At the GGA-PBE level, In3NSb2 in P3m1, No. 156 shows a formation energy of 0.21 eV/atom. At the GGA-PBEsol level, CdHg2S3 (cadmium mercury sulfide) in P3m1, No. 156 (on the lattice of CdHg2Se3) shows a theoretical E_g of 0.00 eV. At the GGA-PBE level, gamma′-Ni3Al in Pm-3m (+2.4% uniaxial strain along [001], other dimensions held) shows a total magnetic moment per atom of 0.17 μB/atom. Experiment gives unstrained Ni3Al (Pm-3m) a net moment of 0.0563 μB/atom (at a low temperature). According to GGA-PBEsol, a two-dimensional (2D) nanosheet of TiSeTe has a WF of 5.25 eV. According to optB86b-vdW, PtSTe in P-6m2, No. 187 has a DOS within ~0.2 eV of E_F of 0.564 states/eV per atom. At the DFT-LDA level, V2CO in R-3m, No. 166 (at 1.5 GPa) shows a volume of 8.7 Å^3/atom. According to PBE0@PBE, a two-dimensional (2D) nanosheet of ordered Ga0.5Al0.5Te has a theoretical E_g (direct) of 3.693 eV. At the SevenNet-l3i5 (machine-learned potential) level, HfZrVN3 in P3m1 (remark: without LO-TO splitting) shows an ω_max(Γ) of 562 cm-1. According to rVV10, SnZnS2 (tin zinc sulfide) in Pm, No. 6 has a formation energy of -0.60 eV/atom. According to GGA-PBE, infinite-layer CaCoO2 in P4/mmm, No. 123 has a volume of 11.8 Å^3/atom. According to GW (G0W0 from PBE), ScB2AlN4 in P-42m, No. 111 has a theoretical E_g (direct) of 3.801 eV. According to DFT-LDA, InB2As3 in P-6m2, No. 187 has a DOS within ~0.4 eV of E_F of 0.296 states/eV per atom. According to DFT-LDA, Al2PdAu in Fm-3m (remark: doubtful) has a Poisson's ratio (Hill) of 0.396. At the GGA-PBE level, TiVO4 (titanium vanadium oxide) in Pmc2_1, No. 26 shows a formation energy of -2.72 eV/atom. At the r²SCAN level, CaMg2Bi2 intermetallic in P-3m1, No. 164 shows an elastic modulus C13 of 19.55 GPa, an elastic modulus C33 of 68.31 GPa, an elastic modulus C44 of 26.30 GPa, a Poisson's ratio (Hill) of 0.228, an aggregate compressional wave velocity V_P of 3.614 km s⁻¹ and a v_t (polycrystal) of 2.146 km s⁻¹. According to DFT-LDA, lacunar spinel Mo4GaSe8 (+1.6% biaxial strain in the (001) plane, other dimensions held) (remark: doubtful: the smearing may have much effect on the result) has a maximum site-projected spin moment of 0.017 μB. At the r²SCAN level, ZrCo6Ge6 (zirconium cobalt germanide) in P6/mmm, No. 191 (+3% biaxial strain in the (0001) plane) shows a DOS within ~0.4 eV of E_F of 0.643 states/eV per atom. According to DFT-LDA, InAlSb2 in P-4m2 has an aggregate compressional wave velocity V_P of 4.138 km s⁻¹, a v_t (polycrystal) of 2.276 km s⁻¹ and a θ_D from the mean sound velocity of 240.3 K. At the rev-vdW-DF2 level, BaSnO2 (barium tin oxide) in P4/nmm, No. 129 (remark: without LO-TO splitting) shows an ω_max(Γ) of 398 cm-1. At the PBE+D3 level, tin dioxide in P6_222, No. 180 shows a theoretical E_g of 2.01 eV. Experimentally, SnO2 (P42/mnm) has a band gap of 3.7 eV (n-type). At the MACE-MPA-0 (machine-learned potential) level, LaYCO in R3m, No. 160 shows a B_0 of 130 GPa. According to mBJ, ordered AlP0.5As0.5 in P3m1, No. 156 (+2.4% shear strain between [1-100] and [0001]) has a theoretical E_g of 2.36 eV. According to rev-vdW-DF2, MgGe2Sn3O6 in P4mm has a crystal density of 5.137 g/cm^3, a mean nearest-neighbour distance of 2.124 Å, a cell parameter a of 3.791 Å, a lattice parameter c of 13.98 Å and a mean distance d_avg of the 4 nearest atoms from the Ge site of 2.128 Å. According to PET-OMat-S (machine-learned potential), ordered Ge2.5Si0.5N4 in I-4, No. 82 has a volume of 11.3 Å^3/atom.